Calculated properties

Calculations on Nb2Au [Fmmm] with PET-OMat-S (machine-learned potential) yield a shear modulus (VRH average) of 46.06 GPa, a modulus of elasticity (Hill average) of 126.3 GPa, a Hill-averaged Poisson ratio of 0.371, a longitudinal sound speed in the polycrystalline material of 4.359 km/s, a polycrystalline transverse sound velocity of 1.975 km/s and a θD from elastic constants of 253.2 K.
With PET-OMAD-S (machine-learned potential), we obtain for Mg2CdHgTe4 [P3m1, trigonal] a shear modulus (VRH average) of 11.50 GPa, a modulus of elasticity (Hill average) of 31.30 GPa, an elastic stiffness constant C11 of 54.27 GPa, an elastic stiffness constant C12 of 32.91 GPa, an elastic stiffness constant C13 of 25.68 GPa and an elastic stiffness constant C33 of 61.25 GPa.
Calculations on K2TeI2Br2 [Fmmm] with PBEsol+D3 yield a shear modulus (VRH average) of 6.61 GPa, a modulus of elasticity (Hill average) of 17.12 GPa, a maximum phonon frequency at Γ (simulation cell) of 173.8 cm⁻¹, a mixing energy relative to K2TeI4 and K2TeBr4 in the I4/mmm structure of -13.77 meV per atom, a Hill-averaged Poisson ratio of 0.296 and a longitudinal sound speed in the polycrystalline material of 2.392 km/s.
Calculations on Ti3WCu2 [P4/mmm] with PET-MAD-S 1.6 (machine-learned potential) yield a shear modulus (VRH average) of 36.92 GPa, a modulus of elasticity (Hill average) of 101.5 GPa, an elastic stiffness constant C11 of 164.7 GPa, an elastic stiffness constant C12 of 137.6 GPa, an elastic stiffness constant C13 of 117.6 GPa and an elastic stiffness constant C33 of 150.1 GPa.
With SevenNet-0 (machine-learned potential), we obtain for SrPt3Si2 [P6_3/mmc, hexagonal] a shear modulus (VRH average) of 24.10 GPa, a modulus of elasticity (Hill average) of 67.85 GPa, an elastic stiffness constant C11 of 186.0 GPa, an elastic stiffness constant C12 of 144.8 GPa, an elastic stiffness constant C13 of 87.59 GPa and an elastic stiffness constant C33 of 134.8 GPa.
With PET-MAD-S 1.6 (machine-learned potential), we obtain for Rh3Sn [Fmmm, orthorhombic] a shear modulus (VRH average) of 82.35 GPa, a modulus of elasticity (Hill average) of 218.0 GPa, a Hill-averaged Poisson ratio of 0.324, a longitudinal sound speed in the polycrystalline material of 5.162 km/s, a polycrystalline transverse sound velocity of 2.637 km/s and a θD from elastic constants of 356.8 K.
Calculations on MnAlGe [I4mm, tetragonal] with GGA-PBEsol yield a shear modulus (VRH average) of 122.4 GPa, a modulus of elasticity (Hill average) of 294.2 GPa, an elastic stiffness constant C11 of 292.1 GPa, an elastic stiffness constant C12 of 103.0 GPa, an elastic stiffness constant C13 of 106.5 GPa and an elastic stiffness constant C33 of 266.7 GPa.
Calculations on ScMnFe4 [F-43m, cubic] with MACE-MPA-0 (machine-learned potential) yield a shear modulus (VRH average) of 66.95 GPa, a modulus of elasticity (Hill average) of 171.1 GPa, an elastic stiffness constant C11 of 202.4 GPa, an elastic stiffness constant C12 of 91.04 GPa, an elastic stiffness constant C44 of 75.74 GPa and a Hill-averaged Poisson ratio of 0.278.
With PET-OMat-S (machine-learned potential), we obtain for Cd4STe3 [Pmn2_1, orthorhombic] a shear modulus (VRH average) of 13.70 GPa, a modulus of elasticity (Hill average) of 36.66 GPa and a Hill-averaged Poisson ratio of 0.338.
Calculations on ThNp3O4Se4 [I4mm, tetragonal] with MACE-MPA-0 (machine-learned potential) yield a shear modulus (VRH average) of 45.76 GPa, a modulus of elasticity (Hill average) of 118.3 GPa, a maximum phonon frequency at Γ (simulation cell) of 478.4 cm⁻¹, a mixing energy relative to NpOSe and ThOSe in the P4/nmm structure of 27.15 meV per atom, a Hill-averaged Poisson ratio of 0.293 and a longitudinal sound speed in the polycrystalline material of 3.930 km/s.
With PET-OMAD-S (machine-learned potential), we obtain for CuGe2As3 [Imm2, orthorhombic] a shear modulus (VRH average) of 29.58 GPa, a modulus of elasticity (Hill average) of 77.52 GPa, a Hill-averaged Poisson ratio of 0.310, a longitudinal sound speed in the polycrystalline material of 4.426 km/s, a polycrystalline transverse sound velocity of 2.320 km/s and a θD from elastic constants of 276.4 K.
Calculations on MgY2ZnCd3 [Cm] with PET-MAD-S 1.6 (machine-learned potential) yield a shear modulus (VRH average) of 25.17 GPa, a modulus of elasticity (Hill average) of 65.98 GPa, a maximum phonon frequency at Γ (simulation cell) of 266.8 cm⁻¹, a mixing energy relative to MgY2Zn4 and MgY2Cd4 in the C2/m structure of 12.74 meV per atom, a Hill-averaged Poisson ratio of 0.311 and a longitudinal sound speed in the polycrystalline material of 3.844 km/s.
With GGA-PBEsol, we obtain for MgHg2Te3 [Cc, monoclinic] a shear modulus (VRH average) of 12.96 GPa, a modulus of elasticity (Hill average) of 35.05 GPa, a Hill-averaged Poisson ratio of 0.352, a longitudinal sound speed in the polycrystalline material of 2.944 km/s and a polycrystalline transverse sound velocity of 1.405 km/s.
Calculations on Y2NiSi2 [C2/m, monoclinic] with SevenNet-l3i5 (machine-learned potential) yield a shear modulus (VRH average) of 46.54 GPa, a modulus of elasticity (Hill average) of 120.5 GPa, a Hill-averaged Poisson ratio of 0.294, a longitudinal sound speed in the polycrystalline material of 5.584 km/s, a polycrystalline transverse sound velocity of 3.015 km/s and a θD from elastic constants of 375.6 K.
With MACE-MPA-0 (machine-learned potential), we obtain for BaCuGa2 [Cmcm, orthorhombic] a shear modulus (VRH average) of 18.44 GPa, a modulus of elasticity (Hill average) of 47.75 GPa, a Hill-averaged Poisson ratio of 0.295, a longitudinal sound speed in the polycrystalline material of 3.240 km/s, a polycrystalline transverse sound velocity of 1.748 km/s and a θD from elastic constants of 203.1 K.
With HSE06, we obtain for AlSiS3 [P-31m, trigonal] a shear modulus (VRH average) of 47.97 GPa, a modulus of elasticity (Hill average) of 118.4 GPa, an elastic stiffness constant C11 of 175.0 GPa, an elastic stiffness constant C12 of 49.13 GPa, an elastic stiffness constant C13 of 34.92 GPa and an elastic stiffness constant C33 of 105.1 GPa.
With SevenNet-l3i5 (machine-learned potential), we obtain for MgRuO4 [P21/c] a shear modulus (VRH average) of 59.70 GPa, a modulus of elasticity (Hill average) of 158.6 GPa, a Hill-averaged Poisson ratio of 0.328, a longitudinal sound speed in the polycrystalline material of 7.016 km/s, a polycrystalline transverse sound velocity of 3.546 km/s and a θD from elastic constants of 531.6 K.
With SevenNet-l3i5+D3(BJ) (machine-learned potential), we obtain for Ca2BiSbSe4F2 [Imma, orthorhombic] a shear modulus (VRH average) of 19.22 GPa, a modulus of elasticity (Hill average) of 51.92 GPa, a maximum phonon frequency at Γ (simulation cell) of 328.2 cm⁻¹, a mixing energy relative to CaBiSe2F and CaSbSe2F in the P4/nmm structure of 2.391 meV per atom, a Hill-averaged Poisson ratio of 0.350 and a longitudinal sound speed in the polycrystalline material of 3.870 km/s.
Calculations on B4P2AsSb [Cm] with PET-MAD-S 1.6 (machine-learned potential) yield a shear modulus (VRH average) of 123.7 GPa, a modulus of elasticity (Hill average) of 287.9 GPa, a Hill-averaged Poisson ratio of 0.164, a HV (empirical estimate) of 18.67 GPa, a longitudinal sound speed in the polycrystalline material of 8.169 km/s and a polycrystalline transverse sound velocity of 5.179 km/s.
Calculations on CrFePd5Pt [Amm2, orthorhombic] with MACE-MPA-0 (machine-learned potential) yield a shear modulus (VRH average) of 79.38 GPa, a modulus of elasticity (Hill average) of 206.9 GPa, a maximum phonon frequency at Γ (simulation cell) of 206.9 cm⁻¹, a mixing energy relative to CrFePt6 and CrFePd6 in the P4/mmm structure of -9.038 meV per atom, a Hill-averaged Poisson ratio of 0.303 and a longitudinal sound speed in the polycrystalline material of 4.929 km/s.
Calculations on Cs4MgAsP [R3m] with PET-OMAD-S+D3(BJ) (machine-learned potential) yield a shear modulus (VRH average) of 6.04 GPa, a modulus of elasticity (Hill average) of 15.91 GPa, a maximum phonon frequency at Γ (simulation cell) of 454.4 cm⁻¹, a mixing energy relative to Cs4MgAs2 and Cs4MgP2 in the R-3m structure of 0.906 meV per atom, a Hill-averaged Poisson ratio of 0.316 and a longitudinal sound speed in the polycrystalline material of 2.464 km/s.
Calculations on tetragonal perovskite BaTiO3 with rigid-ion Morse (force field) (remark: doubtful) yield a shear modulus (VRH average) of 87.75 GPa, a modulus of elasticity (Hill average) of 223.2 GPa, an elastic stiffness constant C11 of 227.5 GPa, an elastic stiffness constant C12 of 130.5 GPa, an elastic stiffness constant C44 of 130.5 GPa and a Hill-averaged Poisson ratio of 0.272. In experiments on it, the shear modulus is 37 GPa (298 K), the Young's modulus is 118 GPa (ceramic), the C11 is 243 GPa (tetragonal, single crystal, constant electric field), the C12 is 128 GPa (tetragonal, 298 K), the C44 is 56.2 GPa (tetragonal, single crystal, 298 K, constant electric field) and the Poisson's ratio is 0.31 (polycrystal).
With PET-OMat-S (machine-learned potential), we obtain for MgHfZrZn [P4mm, tetragonal] a shear modulus (VRH average) of 38.07 GPa, a modulus of elasticity (Hill average) of 96.52 GPa, an elastic stiffness constant C11 of 122.5 GPa, an elastic stiffness constant C12 of 19.10 GPa, an elastic stiffness constant C13 of 61.65 GPa and an elastic stiffness constant C33 of 97.11 GPa.
With PET-OMat-S+D3(BJ) (machine-learned potential), we obtain for ZrBrCl [P2_1/m, monoclinic] a shear modulus (VRH average) of 22.30 GPa, a modulus of elasticity (Hill average) of 55.37 GPa and a Hill-averaged Poisson ratio of 0.241.
Calculations on K2BeGeCl6 [R3, rhombohedral] with GGA-PBEsol yield a shear modulus (VRH average) of 3.14 GPa, a modulus of elasticity (Hill average) of 8.35 GPa, an elastic stiffness constant C11 of 16.65 GPa, an elastic stiffness constant C12 of 8.47 GPa, an elastic stiffness constant C13 of 5.96 GPa and an elastic stiffness constant C33 of 7.30 GPa.
With PET-OMat-S (machine-learned potential), we obtain for Ti8HfVGe6 [I-42m, tetragonal] a shear modulus (VRH average) of 61.47 GPa, a modulus of elasticity (Hill average) of 159.2 GPa, a maximum phonon frequency at Γ (simulation cell) of 307.8 cm⁻¹, a mixing energy relative to Ti4VGe3 and Ti4HfGe3 in the I4/mcm structure of -0.915 meV per atom, a Hill-averaged Poisson ratio of 0.295 and a longitudinal sound speed in the polycrystalline material of 5.604 km/s.
With MACE-MPA-0 (machine-learned potential), we obtain for CsRbInBiI6 [R3] a shear modulus (VRH average) of 4.43 GPa, a modulus of elasticity (Hill average) of 11.81 GPa, a maximum phonon frequency at Γ (simulation cell) of 106.1 cm⁻¹, a Hill-averaged Poisson ratio of 0.334, a longitudinal sound speed in the polycrystalline material of 2.056 km/s and a polycrystalline transverse sound velocity of 1.027 km/s.
With PET-MAD-S 1.6 (machine-learned potential), we obtain for IrSn4 [P4/nbm] a shear modulus (VRH average) of 39.28 GPa, a modulus of elasticity (Hill average) of 98.26 GPa, an elastic stiffness constant C11 of 127.1 GPa, an elastic stiffness constant C12 of 43.39 GPa, an elastic stiffness constant C13 of 40.14 GPa and an elastic stiffness constant C33 of 95.68 GPa.
Calculations on Fr2PdH6 [Fm-3m] with PET-MAD-S 1.6 (machine-learned potential) yield a shear modulus (VRH average) of 4.07 GPa, a modulus of elasticity (Hill average) of 10.59 GPa, an elastic stiffness constant C11 of 17.73 GPa, an elastic stiffness constant C12 of 4.54 GPa, an elastic stiffness constant C44 of 2.91 GPa and a Hill-averaged Poisson ratio of 0.302.
Calculations on post-perovskite CaSnO3 with HSE06 yield a shear modulus (VRH average) of 75.46 GPa, a modulus of elasticity (Hill average) of 193.3 GPa, a Hill-averaged Poisson ratio of 0.281, a longitudinal sound speed in the polycrystalline material of 6.623 km/s, a polycrystalline transverse sound velocity of 3.657 km/s and a θD from elastic constants of 527.4 K. As measured, CaSnO3 (Pnma) has a shear modulus of 89.3 GPa (powder, ultrasonic interferometry). As measured, CaSnO3 (orthorhombic, Pnma) has a longitudinal speed of sound of 6.97 km/s (polycrystal). As measured, CaSnO3 (perovskite structure, Pnma) has a transverse speed of sound of 3.87 km/s (polycrystal).
With PET-OMAD-S (machine-learned potential), we obtain for LiSrAs [Pnma] a shear modulus (VRH average) of 27.73 GPa, a modulus of elasticity (Hill average) of 67.18 GPa, a Hill-averaged Poisson ratio of 0.211, a longitudinal sound speed in the polycrystalline material of 4.265 km/s, a polycrystalline transverse sound velocity of 2.580 km/s and a θD from elastic constants of 300.7 K.
Calculations on KInCl3 [R3, rhombohedral] with SevenNet-l3i5 (machine-learned potential) yield a shear modulus (VRH average) of 4.11 GPa, a modulus of elasticity (Hill average) of 11.15 GPa, an elastic stiffness constant C11 of 20.42 GPa, an elastic stiffness constant C12 of 14.62 GPa, an elastic stiffness constant C13 of 9.18 GPa and an elastic stiffness constant C33 of 14.63 GPa.